DFT results

Calculations on TaAlN2 in P-3m1 with LDA (remark: doubtful: it includes the strain energy of another functional's geometry) yield a ΔEf of -1.32 eV atom⁻¹. With SevenNet-l3i5 (machine-learned potential), we obtain for tetragonal dichromium boride a ΔEf of -0.44 eV atom⁻¹. Calculations on P2 Pb1 Ru1 in R3m, rhombohedral (at p = 8 GPa) with GGA-PBEsol yield a DOS near EF (about ±0.2 eV) of 0.564 states/eV per atom and a Fermi-surface average of vF of 4.646 10⁵ m/s. Calculations on Zn5Se2Te3 in Cm with HSE06@PBE yield a computed band gap of 1.93 eV. With MACE-MPA-0 (machine-learned potential), we obtain for Mg4GeSiO8 in P3m1 (+3% biaxial strain in the (0001) plane) an atomic volume of 11.7 Å³ per atom. With GGA-PBE, we obtain for ZnSnO3 (zinc metastannate) in Pnma, orthorhombic a crystal density of 6.698 g cm⁻³, a mean nearest-neighbor separation of 2.042 angstrom, a lattice parameter along the a axis of 5.389 angstrom, a b-axis lattice constant of 7.941 angstrom, a length of lattice vector c of 5.379 angstrom and a minimum pair distance r_min around Sn sites of 2.060 angstrom. Calculations on NaCl-type chromium monocarbide with GGA-PBEsol yield a crystal density of 6.490 g cm⁻³, a mean nearest-neighbor separation of 2.016 angstrom, a lattice parameter along the a axis of 4.031 angstrom and a mean bond length between the C site and its 6 nearest neighbours of 2.016 angstrom. As measured, CrC (Fm-3m) has a = 4.03 Å (NaCl type). Calculations on Ca1 Cd2 P2 in P-3m1, trigonal with GGA-PBEsol yield a hole eff. mass (directional harmonic avg.) of 0.174 m₀. Calculations on Nb1 Se1 Te1 in P-6m2, hexagonal with PBE+D3(BJ) yield a crystal density of 7.160 g cm⁻³, a mean nearest-neighbor separation of 2.694 angstrom, a lattice parameter along the a axis of 3.495 angstrom, a length of lattice vector c of 13.13 angstrom and a mean bond length between the Nb site and its 6 nearest neighbours of 2.694 angstrom. Calculations on Co3 Cs2 F12 Zr1 in R-3m, rhombohedral with PBE+U yield an atomic volume of 17.8 Å³ per atom. With GGA-PBEsol, we obtain for Al1 O6 Sc1 Y2 in P-6m2, hexagonal an electron effective mass of 0.88 m₀. With SevenNet-l3i5 (machine-learned potential), we obtain for Ge2 N8 Si3 Sn1 in C2, monoclinic (-1% (001) biaxial strain) an atomic volume of 11.2 Å³ per atom. Calculations on Ge3Si in P-3m1 with HSE yield a computed direct gap Eg,dir of 0.830 eV. With GGA-PBEsol, we obtain for As1 Cl1 Mg1 Zn1 in P3m1, trigonal an atomic volume of 25.5 Å³ per atom. Calculations on Gd1 Na1 O2 in I4_1/amd, tetragonal (+3% biaxial (001) strain at constant perpendicular cell length) with LDA+U yield a maximum local spin moment of 6.863 Bohr magnetons. Calculations on tungstenite (tungsten disulphide) in P6_3/mmc, hexagonal with LDA (remark: without LO-TO splitting) yield a maximum zone-center phonon frequency (no LO-TO splitting) of 441 cm-1. Experiment gives it a highest zone-centre phonon of 438.3 cm⁻¹ (powder, 300 K, infrared reflectance).